DFT results

## NbCu2 (space group P6/mmm)
r2SCAN+D3(BJ)-ATM results
mean atomic volume: 13.4 Å^3/atom

## IrRhAl$_4$ (010) surface (space group #12), 3.6 Å thick layer
optB88-vdW results
calculated electronic band gap: 0.00 eV

## Fe$_5$Si (10$\bar{1}$0) surface (space group #164), 13.6 Å thick layer
HSE06 results
remark: doubtful: it includes the strain energy of another functional's geometry
surface energy per unit area: 2.18 J/m2

## Ti4ZnInN2 (space group P-6m2), B substituting for N, 1 in 8
r²SCAN results
unit cell dimension a: 3.064 angstrom
length of lattice vector c: 13.64 angstrom
average distance from the dopant site to its 6 nearest neighbors: 2.138 angstrom
volumetric strain based on volume per atom: 1.559 %

## Ga$_4$BP$_5$ (space group #160)
HSE06 results
calculated minimum vertical band gap: 1.416 eV

## Mg$_3$RuPd$_2$InGe$_2$ (space group #38)
PET-OMat-S (machine-learned potential) results
polycrystalline transverse sound velocity: 2.187 km s⁻¹
Debye temperature Θ$_D$ from the average sound velocity: 282.8 K

## La$_4$Ir$_8$Si$_3$Ge$_5$ (space group #5)
r²SCAN results
calculated electronic band gap: 0.00 eV

## Sc$_5$SiTe$_5$ (space group #12)
MACE-MPA-0 (machine-learned potential) results
incompressibility: 50 GPa

## BaPtCu (space group #187), $\mathrm{Sr_{Ba}}$, 1/8 substitution
PBEsol results
substitutional energy: -0.06 eV

## CdHgTe2 (space group P3m1), (11-20) surface, 11.5 Å film
HSE06 results
electron affinity χ: 3.98 eV

## Sc$_{10}$SnSiSe$_8$ (space group #83)
PET-OMAD-S (machine-learned potential) results
incompressibility: 81 GPa

## Sc$_4$IrPd$_3$ (space group #123), $\mathrm{Ag_{Pd}}$ (14-fold site), 1/12 substitution
HSE06 results
density of states within about 0.4 eV of the Fermi energy: 0.468 states/eV per atom

## Sr$_4$SbTe$_3$ (space group #221), $\mathrm{Pb_{Sb}}$, 1/4 substitution
AM05 results
remark: doubtful: it includes the strain energy of another functional's geometry
substitutional energy: 1.03 eV

## Fr$_2$TeS$_2$ (110) surface (space group #36), 6.4 Å thick layer
r²SCAN results
ionization potential: 3.43 eV

## Sr$_2$Bi$_2$O$_2$Se$_3$ (space group #12), $\mathrm{S_{Se}}$ (10-fold site), 1/9 substitution
HSE06 results
substitutional energy: -0.07 eV

## Fe$_2$SiGe (space group #4)
r2SCAN+rVV10 results
remark: doubtful: it includes the strain energy of another functional's geometry
formation energy referenced to the P213 phases of FeSi and FeGe: 33.84 meV per atom

## La$_2$Ag$_2$O$_5$ (space group #12)
r²SCAN results
unit cell dimension a: 13.18 angstrom
cell length b: 4.251 angstrom
length of lattice vector c: 5.229 angstrom
volumetric mass density: 6.960 g/cm3
mean nearest-neighbour distance: 2.158 angstrom
lattice angle β of the conventional cell: 110.8 degrees

## InSbSSe$_2$, 2D sheet
HSE12 results
calculated widest band gap in the vicinity of the Fermi level: 1.564 eV
calculated HOMO-LUMO gap: 1.564 eV

## W$_3$MoS$_2$Te$_6$ (space group #25), $\mathrm{Nb_{W}}$ (site 3 of 3), 1/6 substitution
optB88-vdW results
remark: doubtful: it includes the strain energy of another functional's geometry
substitutional energy: -1.16 eV

## PuSi (space group #62)
r²SCAN results
density of states within about 0.2 eV of the Fermi energy: 0.757 states/eV per atom
spin polarization near the Fermi level: 51.16 %
maximum atom-resolved spin moment: 5.320 Bohr magnetons

## ZrNb$_2$Te$_6$ (space group #12), 2D sheet, 1 monolayer
r2SCAN+D3(BJ) results
work function Φ: 4.81 eV

## La4Ti2Zn2Bi3AsO4 (space group Fmm2)
HSEsol results
calculated electronic band gap: 0.00 eV

## 6H-perovskite Ba$_3$CaRu$_2$O$_9$, $\mathrm{Ru_{i}}$ (q = 0), vs. pure elements, 30 atoms/cell
r2SCAN+rVV10 results
remark: not the ground state
energy of formation: 3.37 eV

## AsOF (space group #33), $\mathrm{Vac_{O}}$ (q = 0), simulation box of 24 atoms
r2SCAN+D3(BJ) results
calculated widest band gap in the vicinity of the Fermi level: 3.053 eV
calculated HOMO-LUMO gap: 3.053 eV

## MoAl$_5$ (space group #167)
r2SCAN+D3(BJ)-ATM+SOC results
density of states within about 0.4 eV of the Fermi energy: 0.241 states/eV per atom

## tetrataenite (NiFe), $\mathrm{Re_{Ni}}$, 12.5% Re doping
r²SCAN results
remark: doubtful
density of states within about 0.4 eV of the Fermi energy: 0.685 states/eV per atom
spin polarization near the Fermi level: -34.46 %
net μ$_{spin}$ per cell: 24.35 Bohr magnetons
maximum atom-resolved spin moment: 2.783 Bohr magnetons

## V$_6$AlGe (space group #200), $\mathrm{Va_{Ge}}$ (q = 0), simulation box of 32 atoms
r²SCAN results
density of states within about 0.4 eV of the Fermi energy: 1.248 states/eV per atom
spin polarization near the Fermi level: -9.49 %
net μ$_{spin}$ per cell: 9.53 Bohr magnetons
maximum atom-resolved spin moment: 0.440 Bohr magnetons

## Cu$_3$Si$_2$ (space group #166)
PET-OMat-S (machine-learned potential) results
incompressibility: 124 GPa

## LaAu$_2$GaSi (space group #129), $\mathrm{Ga_{La}}$ (q = 0), vs. pure elements, 40 atoms/cell
r2SCAN+SOC results
energy of formation: 4.67 eV

## hexagonal BiPO$_4$ (space group #152)
r²SCAN results
unit cell dimension a: 7.003 angstrom
length of lattice vector c: 6.473 angstrom
measured: a = 6.966, c = 6.46 Å (diffraction)

## Mn$_2$Au$_3$Al (space group #99), $\mathrm{Vac_{Al}}$ (q = 0), vs. pure elements, 24 atoms/cell
PET-OMat-S (machine-learned potential) results
energy of formation: 1.08 eV

## HfTi5In6 (space group Immm), (001) surface, 12.6 Å film
r²SCAN results
mean nearest-neighbour distance: 2.945 angstrom
slab thickness between the outermost nuclei: 10.95 angstrom
shortest nearest-neighbor distance: 2.879 angstrom